Simulation summary

MgPb2Se2Te in P-3m1, trigonal by DFT (PBE) => mean electron effective mass 0.22 electron masses
monoclinic zirconia in P21/c, monoclinic, -4.5% (001) biaxial strain by GLLB-SC (remark: doubtful) => mean electron effective mass 1.99 electron masses
SiO2 in P41212, at 5 GPa by non-SCC DFTB (tight binding) => enthalpy relative to the P6222 structure -34.69 meV/atom
yttrium scandium aluminum nitride (YSc2Al3N6) in C2/m, monoclinic by DFT (PBE) (remark: doubtful: it includes the strain energy of another functional's geometry) => formation energy -1.22 eV per atom
MoWCo4 in F-43m by EAM (force field) => lowest optical phonon at the zone centre (negative if imaginary) 49.56 cm⁻¹
Bi2Sb2STe5, sheet by HSE06@PBE => calculated smallest direct gap 1.403 eV
Ga2TeSe in R3m, at 2 GPa by PBE+D3(BJ) => volume 25.7 Å³ per atom
ordered W0.5Mo0.5S2 in Pm, monoclinic by DFT (LDA) => volume 17.0 Å³ per atom
B-phase vanadium dioxide, uniaxial strain ε = -3% along [100] by vdW-DF-cx => density of states within about 0.4 eV of the Fermi level 0.412 states/eV per atom, spin polarisation near the Fermi level 80.71 %, largest spin moment on one atom 1.114 μB
HfSSe, sheet, +3.2% uniaxial strain along the shortest lattice vector, other dimensions fixed by DFT (PBEsol) (remark: doubtful) => electron affinity 4.96 eV
alpha-LiAlO2 in R-3m by rev-vdW-DF2 => volume 8.2 Å³ per atom [lab value: LiAlO2 (P41212): volume 10.52 Å³/atom (diffraction)]
magnesium silicon nitride in R-3m, rhombohedral by PBE+D4 => energy relative to the Pna21 structure 244.8 meV/atom
intermetallic MnFe2Pt2Ni7 in Pmmm, orthorhombic, uniaxial strain ε = +2% along [001] by revPBE => net magnetic moment 1.22 μB per atom
LiNa2Sb3S6 in P2/m, monoclinic by PET-MAD-S 1.6 (machine-learned potential) (remark: without LO-TO splitting) => highest zone-center phonon frequency 341 cm⁻¹
AlBAs2, sheet by PBEsol+SOC => electron affinity 3.72 eV
hexagonal yttrium oxide in P-3m1, trigonal by DFT (PBEsol) => formation energy -3.61 eV per atom [lab value: Y2O3 (Ia-3): formation enthalpy -3.82 eV/atom (298 K)]